First-principles data

Experiment gives Mo3Si (Pm-3n) a volume of 14.61 Å³/atom (diffraction). At the BEEF-vdW level, A15 trimolybdenum silicide shows a mean atomic volume of 14.8 Å³ per atom.
According to HSE06, tetragonal intermetallic CaTi2Ir2 (I4/mmm) has a mean atomic volume of 19.3 Å³ per atom.
At the HSE06 level, tetragonal ordered CuIn0.5Al0.5Te2 (I-4) shows a mean atomic volume of 29.1 Å³ per atom.
In the lab, unstrained CdS (F-43m) shows a volume of 24.81 Å³/atom (diffraction). According to vdW-DF-C09, rock-salt cadmium sulfide (Fm-3m) (uniaxially strained by +1.5% along [001]) has a mean atomic volume of 20.1 Å³ per atom.
At the PET-MAD-S 1.6 (machine-learned potential) level, tetragonal lanthanum yttrium bismuth antimonide (La4Y4BiSb3) (I4mm) shows a mean atomic volume of 31.4 Å³ per atom.
At the r2SCAN+SOC level, cubic Zr4BN3 (Pm-3m) shows a mean atomic volume of 12.6 Å³ per atom.
According to r2SCAN+rVV10, hexagonal ordered W0.25Mo0.75Se2 (P-6m2) (uniaxially strained by -1.5% along [11-20]) has a mean atomic volume of 20.5 Å³ per atom.
At the r2SCAN+D3(BJ) level, tetragonal ordered InP0.4As0.6 (I-4m2) shows a mean atomic volume of 27.0 Å³ per atom.
According to PBEsol, MgZn2O3 (I4/mmm) (-1.6% biaxial strain in the (001) plane) has a mean atomic volume of 9.5 Å³ per atom.
According to LAK, CaPdTe (F-43m) has a mean atomic volume of 25.9 Å³ per atom.
At the r2SCAN+SOC level, tetragonal scandium telluride (Sc2Te) (I4/mmm) shows a mean atomic volume of 22.6 Å³ per atom.
At the PBEsol level, CaZnO2 (P4/mmm) shows a mean atomic volume of 11.7 Å³ per atom.
Experimentally, SrAl2O4 (P21) has a volume of 13.71 Å³/atom (diffraction). According to AM05, SrAl2O4 (P21/m) has a mean atomic volume of 11.2 Å³ per atom.
According to PBEsol, Sn5S4Te (R-3m) has a mean atomic volume of 25.0 Å³ per atom.
At the PET-MAD-S 1.6 (machine-learned potential) level, tetragonal intermetallic Ti2VAu (P42/mmc) shows a mean atomic volume of 15.7 Å³ per atom.
At the BLYP level, Cu2InAuSn2 (P-4m2) shows a mean atomic volume of 22.9 Å³ per atom.